CsTaB2O6 (Pmn21): theory against experiment

### Volume
| source | value | notes |
|---|---|---|
| r2SCAN+rVV10 | 14.4 Å³/atom | calculated |
| HSE06 | 14.66 Å³/atom | calculated |
| r²SCAN | 14.62 Å³/atom | calculated |
| PBE | 15.06 Å³/atom | calculated |
| HSE06+D3 | 14.31 Å³/atom | calculated |
| experiment | 14.41 Å³/atom | diffraction |